Calculated properties

L12 ScPt3; PET-OMAD-S (machine-learned potential); longitudinal speed of sound in a polycrystal 4.400 km/s; transverse speed of sound in a polycrystal 2.375 km/s; elastic Debye temperature 317.1 K
CuAgAl2S4 in I-4, tetragonal; DFT (PBEsol); longitudinal speed of sound in a polycrystal 5.611 km/s; transverse speed of sound in a polycrystal 2.701 km/s; elastic Debye temperature 336.9 K
Pt, at 10 GPa; PET-OMAD-S (machine-learned potential); longitudinal speed of sound in a polycrystal 4.164 km/s; transverse speed of sound in a polycrystal 1.546 km/s; elastic Debye temperature 214.3 K; vs experiment: Pt (Fm-3m) at ambient pressure: longitudinal speed of sound 3.96 km/s (polycrystal, 293 K), transverse speed of sound 1.67 km/s (298 K), Debye temperature 240 K (low-temperature value)
beta-cristobalite SiO2 in I-42d, tetragonal, -4.5% biaxial strain in the (110) plane; DFT (PBEsol); longitudinal speed of sound in a polycrystal 5.080 km/s; transverse speed of sound in a polycrystal 3.221 km/s; elastic Debye temperature 438.8 K; vs experiment: unstrained SiO2 (amorphous, fused quartz): longitudinal speed of sound 5968 m/s, transverse speed of sound 3.72 km/s (ultrasonic); unstrained SiO2 (α, P3121): Debye temperature 572 K (calorimetric, from low-temperature specific heat)
Cu4ICl3 in P-43m, cubic; GFN1-xTB (tight binding); longitudinal speed of sound in a polycrystal 4.146 km/s; transverse speed of sound in a polycrystal 1.787 km/s; elastic Debye temperature 211.7 K
B2 TiRu; PET-OMAD-S (machine-learned potential); longitudinal speed of sound in a polycrystal 6.259 km/s; transverse speed of sound in a polycrystal 3.429 km/s; elastic Debye temperature 471.1 K
rock-salt MgS in Fm-3m, cubic, +3% uniaxial strain along [110]; DFT (PBEsol); longitudinal speed of sound in a polycrystal 7.337 km/s; transverse speed of sound in a polycrystal 4.441 km/s; elastic Debye temperature 561.0 K
T2-MgAl2C2 in P-3m1, +1.6% biaxial strain in the (11-20) plane; DFT (PBEsol); longitudinal speed of sound in a polycrystal 9.079 km/s; transverse speed of sound in a polycrystal 5.439 km/s; elastic Debye temperature 789.7 K